Within r²SCAN, CsAsTeO6 (Imma) is found to have a formation energy per atom of -1.37 eV atom⁻¹.
ZrSe5 (Cmcm) (no spin) was studied in r²SCAN, where its formation energy per atom equals -0.79 eV atom⁻¹.
Mn₃WO₆ (R3̄) was studied in r2SCAN+U, where its formation energy per atom equals -2.13 eV atom⁻¹.
Within r2SCAN+rVV10, Rb₂Pb₂O₃ (I2₁3) is found to have a formation energy per atom of -1.43 eV atom⁻¹.
Y₂Cu₂O₅ (Pna2₁) was studied in HSE, where its formation energy per atom equals -2.38 eV atom⁻¹. As measured, it has a formation enthalpy of -2210 kJ/mol (powder, 298.15 K).
Within r2SCAN+rVV10, SnSb₂Te₄ (R3̄m) is found to have a formation energy per atom of -0.18 eV atom⁻¹. In experiments on it, the formation enthalpy is -143.6 kJ/mol (powder, 298 K, EMF of concentration cells).
Within r²SCAN, Mn₂Zn₅ (C2/c) is found to have a formation energy per atom of -0.06 eV atom⁻¹.
Within r²SCAN, Fe2CoAl2B2 (Cmmm) is found to have a formation energy per atom of -0.38 eV atom⁻¹.
Within r²SCAN, SrCo₄As₁₂ (Im3̄) is found to have a formation energy per atom of -0.35 eV atom⁻¹.
PbBiSe2Br (C2/m) was studied in HSE, where its formation energy per atom equals -0.60 eV atom⁻¹.
O'3-NaNiO2 (C2/m) was studied in r²SCAN, where its formation energy per atom equals -1.42 eV atom⁻¹.
Within r²SCAN, HfZn₃Ga₃ (P4/mmm) is found to have a formation energy per atom of -0.15 eV atom⁻¹.
Within r²SCAN, YFe₄Si₂ (Pnnm) (NM calculation) is found to have a formation energy per atom of -0.10 eV atom⁻¹.
AgMgGaTe₃ (Cc) was studied in r²SCAN, where its formation energy per atom equals -0.56 eV atom⁻¹.
SrPb₃Hf₃TeO₁₃ (R3m) (NM calculation) was studied in r²SCAN, where its formation energy per atom equals -2.56 eV atom⁻¹.
Nb₃Co₂Si (Fd3̄m) was studied in r²SCAN, where its formation energy per atom equals -0.34 eV atom⁻¹.